Cs2Mo2O7 (P21/c): theory against experiment

Volume. Calculations give 16.71 Å³/atom with r2SCAN+rVV10. In the lab it is 19.39 Å³/atom (293 K, diffraction).

Formation energy. Calculations give -2.27 eV/atom with r2SCAN+rVV10. In the lab it is -2302 kJ/mol, or -2.169 eV/atom (formation enthalpy, alpha, monoclinic, powder, 298.15 K, solution calorimetry).